Formula	Symmetry	System	Method	Remark	Result	experiment
hexagonal LiCl	P63mc	-	optB86b-vdW	-	volume 20.4 Å³ per atom	LiCl (Fm-3m): volume = 17.00 Å³/atom (diffraction)
CdZnTeSe	I212121	-	HSE06	-	theoretical smallest direct gap 1.630 eV	-
monoclinic Zr2HfN3	P2/m	ε_biax = -0.75% in the (001) plane	PBEsol	-	density of states within about 0.4 eV of the Fermi level 0.314 states/eV per atom	-
tetragonal HfSrO3	P4/mbm	-	LDA	doubtful: it includes the strain energy of another functional's geometry	formation energy -3.70 eV per atom	HfSrO3 (Pnma): formation enthalpy = -1784 kJ/mol (298 K, Kubaschewski's thermochemical tables)
rhombohedral CoIr	R-3m	ε_biax = +1% in the (0001) plane	PBEsol	-	volume 12.6 Å³ per atom	-
tetragonal Zr2LaKSe6	P4/mmm	under 4.5 GPa	HSE06	doubtful: the step to a band edge, which was taken from another method's bands, may not hold here	theoretical smallest direct gap 0.737 eV	-
orthorhombic ordered W0.25Mo0.75S2	Pmm2	-	r2SCAN	doubtful	electron effective mass 0.70 electron masses	-
rhombohedral NbTiGe2	R-3m	-	SevenNet-l3i5 (machine-learned potential)	-	elastic constant C11 182.3 GPa; elastic constant C12 78.58 GPa; elastic constant C13 126.2 GPa; elastic constant C33 129.3 GPa; elastic constant C44 99.47 GPa	-
CsCl-type RuNb	-	-	PBEsol	-	density 10.44 g/cm³; mean distance to the nearest neighbour 2.716 Å; lattice constant a 3.137 Å; shortest distance from Ru to another atom 2.716 Å	a = 3.176 Å (β austenite, B2, high-temperature phase)
hexagonal Ga3Cr2Y	P6/mmm	-	PBE	-	formation energy -0.18 eV per atom	-
hexagonal Co3HfC2	P6/mmm	-	PBE	-	density 10.73 g/cm³; mean distance to the nearest neighbour 2.144 Å; lattice constant a 4.816 Å; lattice constant c 2.922 Å; mean distance from the C site to its 6 nearest neighbours 2.017 Å	-
hexagonal Li8GeO6	P63cm	-	LDA	-	elastic constant C33 158.2 GPa; elastic constant C44 64.46 GPa; Poisson's ratio (Hill average) 0.229; longitudinal speed of sound in a polycrystal 7.643 km/s; transverse speed of sound in a polycrystal 4.530 km/s; elastic Debye temperature 723.5 K	-
Cu	-	uniaxial strain ∥ [111]: +1.6%	LDA	-	theoretical band gap 0.00 eV	unstrained Cu (Fm-3m): band gap = 0 eV (a metal, no gap)
monoclinic Mn2Cd4Se3Te3	Pm	-	RPBE	doubtful: the gap is so narrow that the bands may be inverted	hole mass (harmonic mean over directions) 0.141 m_e	-
rhombohedral In2Fe3Mo3	R-3m	-	PW91	-	magnetic moment 0.54 μB per atom	-
monoclinic PtIrTi2Si4	Pm	ε_biax = +1.5% in the (100) plane	LDA	-	longest distance from Ti to its first shell of neighbours 3.123 Å; strain normal to the (100) plane -1.306 %	-
HfZr4N5	R-3m	+3% uniaxial strain along [0001]	r2SCAN	-	density of states within about 0.2 eV of the Fermi level 0.329 states/eV per atom	-
cubic RhNb3	Pm-3n	uniaxial strain ∥ [110]: -1.5%	PBE	-	density 9.271 g/cm³; mean distance to the nearest neighbour 2.643 Å; shortest distance from Nb to its first shell of neighbours 2.571 Å; longest distance from Nb to its first shell of neighbours 3.176 Å; mean transverse strain 0.512 %	-
orthorhombic ordered Hf0.25Ti0.75Si	Pmmm	-	rVV10	-	density of states within about 0.2 eV of the Fermi level 0.527 states/eV per atom	-
monoclinic HfGe2TiO8	C2/m	+2% biaxial strain in (010), no Poisson relaxation	GW (G0W0 from PBE)	-	theoretical smallest direct gap 2.994 eV	-
InGaAlSb3	P3m1	-	PET-MAD-S 1.6 (machine-learned potential)	without LO-TO splitting	highest zone-center phonon 313 cm⁻¹	-
K3TaO8	I-42m	+1.6% biaxial strain in the (001) plane	r2SCAN	-	lattice constant a 6.920 Å; lattice constant c 7.696 Å; density 3.841 g/cm³; mean distance to the nearest neighbour 1.852 Å; shortest distance from Ta to its first shell of neighbours 2.010 Å; longest distance from Ta to its first shell of neighbours 2.064 Å	unstrained K3TaO8 (K3CrO8 type, I-42m): a = 6.79, c = 7.9 Å
cubic Mg2GeO4	Fd-3m	ε_biax = +2% in the (110) plane	PBEsol	-	lowest optical phonon at the zone centre (negative if imaginary) 190.2 cm⁻¹; mean electronic relative permittivity 3.426; long-wavelength refractive index (mean over directions) 1.851	unstrained Mg2GeO4 (Fd-3m): refractive index = 1.769 (powder, at 589 nm, grain immersion in white light)
monoclinic TiZr2HfN4	P2/m	-	r2SCAN	-	volume 11.3 Å³ per atom	-